Simulation summary

Calculations on NaTlPuCl6 (space group P-31c) with r2SCAN+U yield an average volume per atom of 32.5 Å^3/atom.
Calculations on IrPt3Sb8 (space group R-3) with r²SCAN yield an average volume per atom of 22.8 Å^3/atom.
Calculations on YRuSb (space group Pnma) with r²SCAN yield an average volume per atom of 21.1 Å^3/atom.
Calculations on Ca2Ni21B6 (space group Fm-3m) with r²SCAN yield an average volume per atom of 10.2 Å^3/atom.
Calculations on Ti(AsO4)F (space group C2/c) with r²SCAN yield an average volume per atom of 12.8 Å^3/atom.
With r²SCAN, we obtain for LiAmTiO4 (space group P4/nmm) an average volume per atom of 11.9 Å^3/atom.
Calculations on NaTlMnCl4 (space group P21/m) with r2SCAN+U+rVV10 yield an average volume per atom of 26.9 Å^3/atom.
Calculations on C4H9N3O6 (space group P1) with r2SCAN+rVV10 yield an average volume per atom of 9.0 Å^3/atom. In the lab, it shows a volume of 9.49 Å³/atom (293 K, diffraction).
With r²SCAN, we obtain for SrMg2Zn2Ge2 (space group R-3m) an average volume per atom of 20.6 Å^3/atom.
With r2SCAN+U+rVV10, we obtain for Tl2MnTeO6 (space group P-31c) an average volume per atom of 16.2 Å^3/atom.
Calculations on CdTe (space group R-3m) with r2SCAN+rVV10 yield an average volume per atom of 36.9 Å^3/atom. Experiment gives CdTe (F-43m) a volume of 34.01 Å³/atom (diffraction).
With r²SCAN, we obtain for BaP2TeO8 (space group C2/m) an average volume per atom of 15.0 Å^3/atom.
Calculations on Rb3Ce3ZrS8 (space group R-3m) with r2SCAN+rVV10 yield an average volume per atom of 30.2 Å^3/atom.
Calculations on Ca3Rh4P4 (space group Immm) with r²SCAN yield an average volume per atom of 17.3 Å^3/atom.
Calculations on Li2Ti2(PO4)3 (space group Pbcn) with r2SCAN+U yield an average volume per atom of 11.9 Å^3/atom. As measured, Li2Ti2(PO4)3 (Pbcn) has a volume of 11.79 Å³/atom (290 K, diffraction).
With r2SCAN+U, we obtain for TlBa2PuF8 (space group I-4m2) an average volume per atom of 18.8 Å^3/atom.
With r²SCAN, we obtain for Cu2Ag2Au7 (space group Imm2) an average volume per atom of 16.9 Å^3/atom.
Calculations on Np2H2SeS (space group P-3m1) with r²SCAN yield an average volume per atom of 17.3 Å^3/atom.
Calculations on Ca5Bi6O8Cl12 (space group Immm) with r²SCAN yield an average volume per atom of 21.6 Å^3/atom.
Calculations on BiNiNpO6 (space group P-31c) with r2SCAN+U yield an average volume per atom of 13.7 Å^3/atom.
Calculations on InCrF6 (space group R-3) with r2SCAN+U yield an average volume per atom of 13.1 Å^3/atom.
With r²SCAN, we obtain for La2TiP2N6 (space group R-3m) an average volume per atom of 12.7 Å^3/atom.
With r²SCAN, we obtain for Sc4IrAl3 (space group Pmmm) an average volume per atom of 18.4 Å^3/atom.
With r²SCAN, we obtain for CoSnSb (space group Pmn2_1) an average volume per atom of 20.1 Å^3/atom.
Calculations on Tl2BaNbCl8 (space group P2/m) with r2SCAN+rVV10 yield an average volume per atom of 30.3 Å^3/atom.
With r²SCAN, we obtain for CsBrO4 (space group I41/amd) an average volume per atom of 20.2 Å^3/atom. As measured, it has a volume of 20.42 Å³/atom (diffraction).
With r²SCAN, we obtain for Y2FeCo3Si4 (space group P-4m2) an average volume per atom of 14.5 Å^3/atom.
Calculations on NH4ZrSnF7 (space group Pmna) with r²SCAN yield an average volume per atom of 11.3 Å^3/atom. Experiment gives NH4ZrSnF7 (Pmna) a volume of 11.67 Å³/atom (diffraction).
With r²SCAN, we obtain for Rb2IrCl2F4 (space group C2/m) an average volume per atom of 21.0 Å^3/atom.
With r2SCAN+U, we obtain for Zn4Ni5Te3O18 (space group C2/c) an average volume per atom of 10.9 Å^3/atom.
Calculations on Y2AuZn2 (space group C2/m) with r²SCAN yield an average volume per atom of 21.8 Å^3/atom.
Calculations on KNaHgSe2 (space group P2/c) with r2SCAN+rVV10 yield an average volume per atom of 30.8 Å^3/atom.